Computed values

LDA gives MgCd2Zn3O6 (P31m) a formation energy of -1.61 eV per atom.

Experiment gives SrF2 (Fm-3m) a volume of 16.26 Å³/atom (diffraction). r2SCAN predicts that strontiofluorite (strontium difluoride) has a volume of 16.2 Å³ per atom.

When bulk LiNbO3 (R3c) is measured, the smallest direct gap is 4.0 eV (single crystal, 298 K, direct transition). LDA predicts that ferroelectric lithium metaniobate(11-20) surface (R3c) (film thickness 10.4 Å) has a theoretical smallest direct gap of 3.002 eV.

r2SCAN predicts that CdZnGeO4 (Imma) has a theoretical band gap of 1.27 eV.

LAK gives a neutral Ta interstitial in TaC (P3m1) (30-atom cell) a density of states within about 0.4 eV of the Fermi level of 0.315 states/eV per atom.

PBE gives BaNi2P2(1 0 0) surface (I4/mmm) (film thickness 7.9 Å) a density of states within about 0.2 eV of the Fermi level of 0.841 states/eV per atom.

PBEsol gives NaLiV2O6(0 0 1) surface (C2/c) (film thickness 10.7 Å) a mean distance to the nearest neighbour of 1.781 Å, a distance between the film's outermost nuclei of 9.710 Å and a shortest distance between two atoms of 1.629 Å.

r2SCAN predicts that Ca substituting for Ba in BaAu5 (P6/mmm) (1 in 6) has a mean distance from the doped site to its 18 nearest neighbours of 3.532 Å and a change in volume per atom of -1.286 %.

PBE gives dimolybdenum nitride(11-20) surface (R-3m) (film thickness 7.3 Å) a surface energy of 2.70 J/m².

PBEsol predicts that an As dopant on a Se site in B1 lead monoselenide (sublattice concentration 1/16) has a substitution energy of 1.59 eV.

r²SCAN+D3(BJ)-ATM gives a N dopant on an O site (site 5 of 6) in MgSnO2 (Cm) (sublattice concentration 1/16) a net spin moment of the cell of 1 μB and a largest spin moment on one atom of 0.194 μB.

PBE gives a Cl dopant on an O site (6-fold site) in Sr2HfRuO6 (I4/m) (16.7% Cl substitution) a net spin moment of the cell of 0.990 μB and a largest spin moment on one atom of 0.723 μB.

PBE gives Zr2Si3Ge(1 0 0) surface (C2) (film thickness 4.5 Å) a density of states within about 0.2 eV of the Fermi level of 0.594 states/eV per atom.

r2SCAN gives a Pb dopant on an In site in ScInAlN3 (P3m1) (sublattice concentration 1/4) (remark: doubtful: the moment doesn't fit the electron count, so bands are partly filled on this k-mesh) a net spin moment of the cell of 0.708 μB and a largest spin moment on one atom of 0.141 μB.

LDA predicts that Ni2GeSi (Pmc21) has a density of states within about 0.2 eV of the Fermi level of 0.274 states/eV per atom.

PBEsol predicts that face-centered cubic elemental lead(0 0 1) surface (film thickness 12.3 Å) has a mean distance to the nearest neighbour of 3.425 Å, a distance between the film's outermost nuclei of 9.759 Å and a shortest distance between two atoms of 3.409 Å.

LDA predicts that an Al dopant on a Si site (next to 2 Co and 2 Ni) in Co3NiSi8 (P-1) (sublattice concentration 1/24) has a density of states within about 0.4 eV of the Fermi level of 0.297 states/eV per atom.

r2SCAN gives γ-TiCu(1 0 0) surface (P4/nmm) (film thickness 6.2 Å) (remark: doubtful: it includes the strain energy of another functional's geometry) a surface energy of 2.26 J/m².

Measurements on bulk RbGeCl3 (P21/m) find an optical gap of 3.9 eV (powder, UV-visible absorption edge). HSE06@PBE gives the (100) surface of RbGeCl3 (P21/m) (16.4 Å film) a theoretical band gap of 4.67 eV.

HSE06@PBE predicts that AgBi2S3Br(0 1 0) surface (P21/m) (film thickness 4.0 Å) has an ionization potential of 6.04 eV.

LDA gives a slab model of the (110) surface of copper (roughly 9 Å in thickness, outermost Cu sites occupied by Ni) a work function of 4.93 eV.

As measured, bulk Al2O3 (α (sapphire), R-3c) has a band gap of 8.8 eV. HSE06@PBE gives theta-aluminum(III) oxide(1 0 0) surface (film thickness 17.4 Å) a theoretical smallest direct gap of 6.475 eV.

SevenNet-0 (machine-learned potential) predicts that L10 MnGa (P4/mmm) has a volume of 13.5 Å³ per atom.

PBEsol predicts that Pb substituting for Sc in a sheet of ScSbTe3 (1 in 4) has a lattice constant a of 4.186 Å, a lattice constant b of 7.308 Å, a height between the outermost atoms of 7.324 Å, a mean distance from the doped site to its 6 nearest neighbours of 3.161 Å and a change in area per atom of 1.913 %.

PBEsol gives PbSiGe2(11-20) surface (P3m1) (film thickness 8.3 Å) a theoretical band gap of 0.22 eV.

PBE gives the (001) surface of rock-salt ZrC (Fm-3m) (11.8 Å film) a density of states within about 0.2 eV of the Fermi level of 0.171 states/eV per atom.

PET-OMat-S (machine-learned potential) predicts that AgCuAl2(1 1 0) surface (P4mm) (film thickness 4.0 Å) has a surface energy of 1.01 J/m².

PW91 predicts that a Ga dopant on a Sn site in β-tritin tetranitride (P63/m) (sublattice concentration 1/12) (remark: doubtful) has a net spin moment of the cell of 0.194 μB and a largest spin moment on one atom of 0.216 μB.

MACE-MPA-0 (machine-learned potential) predicts that the (010) surface of InGaAl2P4 (Cm) (5.9 Å film) has a surface energy of 0.72 J/m².

PBE gives In3AsSb2(11-20) surface (P3m1) (film thickness 9.0 Å) (remark: doubtful: it includes the strain energy of another functional's geometry) a surface energy of 0.36 J/m².

r2SCAN gives ScTiBiAlO6 (R3) a net magnetic moment of 0.10 μB per atom.

LDA gives TiTa3C3 (R3m) a density of states within about 0.4 eV of the Fermi level of 0.429 states/eV per atom.